GGA-PBE predicts that IGZO [#160] (+1.5% uniaxial strain parallel to [11̄00]) has a ΔE vs. the undeformed cell of 1.189 meV atom⁻¹ and a uniaxial stress (tension positive) of 2.215 GPa.
Experimentally, FeCl3 (hexagonal, R-3) has a density of 2.9 g/cm³ (298 K). GGA-PBEsol predicts that ferric chloride [#221] has an a-axis length of 4.684 angstrom, a ρ_calc of 2.620 g/cm3, an average nearest-neighbor distance ⟨d_NN⟩ of 2.342 angstrom, a smallest first-neighbour distance of chlorine of 2.342 angstrom and a d_max from Cl to its first coordination shell of 2.342 angstrom.
MACE-MPA-0+D3(BJ) (machine-learned potential) gives ordered AlTe₀.₂₅Se₀.₂₅S₀.₅ [#156] (remark: without LO-TO splitting) a highest optical phonon frequency at Γ of 402 1/cm.
In experiments on Sc2O3 (Ia-3), the band gap is 6.0 eV (approximate). HSE gives scandium oxide [#164] a theoretical min. direct gap of 5.670 eV.
Measurements on NiMnSb (F-43m) at ambient pressure find a = 5.905 Å (diffraction). Measurements on NiMnSb (C1_b half-Heusler, F-43m) at ambient pressure find a density of 7530 kg/m³. GGA-PBEsol predicts that C1b NiMnSb (20 GPa) has an a-axis length of 5.592 angstrom, a ρ_calc of 8.939 g/cm3, an average nearest-neighbor distance ⟨d_NN⟩ of 2.422 angstrom, a smallest first-neighbour distance of manganese of 2.422 angstrom, a d_max from Mn to its first coordination shell of 2.422 angstrom and a (V − V_0)/V_0 of -11.26 %.
GGA-PBEsol gives FeTi₂S₂Se₂ [#12] a smallest first-neighbour distance of selenium of 2.368 angstrom and a d_max from Se to its first coordination shell of 2.566 angstrom.
GGA-PBEsol gives monoclinic silver orthovanadate a m_e* of 1.31 m₀.
GGA-PBE predicts that Dy₃Co₂Si₃ [#63] has an a-axis length of 4.100 angstrom, a lattice constant b of 10.40 angstrom and a unit cell dimension c of 13.61 angstrom.
When TaC (Fm-3m) is measured, the bulk modulus is 330 GPa. r2SCAN+D3(BJ)-ATM predicts that tantalum carbide [#194] has a bulk modulus B_0 of 272 GPa.
As measured, PtTi (Pm-3m) has a volume of 16.26 Å³/atom (diffraction). PET-OMat-S (machine-learned potential) predicts that B2 PtTi [Pm-3m] has a volume per atom of 16 Å3/atom.
Experimentally, unstrained Fe (Im-3m) has an ordered moment of 2.2 μB (for Fe, neutron scattering). GGA-PBE predicts that iron [#229] (+1.6% biaxial strain parallel to (001), zero out-of-plane strain) has a D(E) averaged from about 0.2 eV below to about 0.2 eV above E_F of 0.894 states/eV per atom, an avg. Fermi velocity v_F of 4.285 10⁵ m/s, a near-E_F spin polarization of 47.16 % and a maximum local spin moment of 2.133 Bohr magnetons.
GGA-PBE predicts that ordered Ge₀.₅Si₂.₅N₄ [#6] (+1.6% uniaxial strain parallel to [100]) has a volume per atom of 11 Å3/atom.
vdW-DF-cx predicts that TaSiC₂ [#186] (remark: doubtful: it includes the strain energy of another functional's geometry) has a ΔH_f of 0.1 eV per atom.
PET-OMat-S (machine-learned potential) predicts that MnIr₃ [#63] (+2% biaxial strain parallel to (001), zero out-of-plane strain) has a ΔE vs. the undeformed cell of 12.91 meV atom⁻¹ and a mean biaxial stress (tension positive) of 7.816 GPa.
GGA-PBEsol predicts that Mo₆PtAl [#200] (+2% uniaxial strain parallel to [001]) (remark: doubtful) has a D(E) averaged from about 0.2 eV below to about 0.2 eV above E_F of 0.615 states/eV per atom.
optB86b-vdW gives Cr2CoPb [Fm-3m] a D(E) averaged from about 0.2 eV below to about 0.2 eV above E_F of 1.082 states/eV per atom, an avg. Fermi velocity v_F of 1.947 10⁵ m/s, a near-E_F spin polarization of 44.52 % and a maximum local spin moment of 2.713 Bohr magnetons.
r²SCAN predicts that Si₅C₃ [#6] (12 GPa) has a volume per atom of 11 Å3/atom.
In experiments on Ir (Fm-3m), the volume is 14.15 Å³/atom (diffraction). r²SCAN gives fcc Ir [Fm-3m] a volume per atom of 14 Å3/atom.
DFT-LDA predicts that TaCu [R-3m] (remark: doubtful: it includes the strain energy of another functional's geometry) has a ΔH_f of 0.3 eV per atom.
GGA-PBEsol gives TaSbO₅ [#10] a theoretical min. direct gap of 1.514 eV.
PBE+SOC gives mercuric sulfate [#216] (remark: doubtful) a m_h* (harmonic average over directions) of 8.890 m₀.
LAK gives MnFePtNi [#47] (+2.4% equibiaxial strain in (010)) a D(E) averaged from about 0.2 eV below to about 0.2 eV above E_F of 0.479 states/eV per atom, an avg. Fermi velocity v_F of 4.785 10⁵ m/s, a near-E_F spin polarization of -34.26 % and a maximum local spin moment of 3.872 Bohr magnetons.
When TaAs2 (C2/m) is measured, the highest zone-centre phonon is 286 cm⁻¹ (by Raman scattering, on a single crystal). PET-OMAD-S+D3(BJ) (machine-learned potential) predicts that TaAs2 [C2/m] (+1.6% biaxial strain in the (010) plane) (remark: without LO-TO splitting) has a highest optical phonon frequency at Γ of 267 1/cm.
As measured, AlN (F-43m) has a smallest direct gap of 5.93 eV (film, spectroscopic ellipsometry). PW91 gives layered hexagonal AlN [P63/mmc] (started as P63/mmc) a theoretical min. direct gap of 3.308 eV.